DFT results

GGA-PBEsol run on Al5PtTi4 (P4/m, no. 83), uniaxial strain ∥ [001]: +1.2% finished: volume = 15.5 Å³/atom
r2SCAN+rVV10 run on Al6Co2NiRh2Ru (Pmm2, no. 25) finished: volume = 12.3 Å³/atom
vdW-DF3-opt1 run on O9Pb3Ti2Zr (Cmmm, no. 65), at 6 GPa finished: calculated smallest direct gap = 2.119 eV
SevenNet-l3i5 (machine-learned potential) run on Al4SiC4 (P63mc) finished: volume = 11.4 Å³/atom [observed: volume 11.20 Å³/atom (298 K, diffraction)]
HSE run on AgLuO2 (P63/mmc, no. 194), +1.12% [0001]/[1-100] shear strain finished: mean distance to the nearest neighbour = 2.110 Å, shortest distance from Lu to its first shell of neighbours = 2.243 Å, longest distance from Lu to its first shell of neighbours = 2.243 Å
DFT-LDA run on Se2TeZn3 (P3m1, no. 156) finished: hole mass (harmonic mean over directions) = 0.216 m_e
HSE run on AlAsS2 (P2/c), at 1.5 GPa finished: calculated band gap = 0.00 eV
GGA-PBEsol run on Hf2MnIn (P4/mmm) finished: bulk modulus = 123 GPa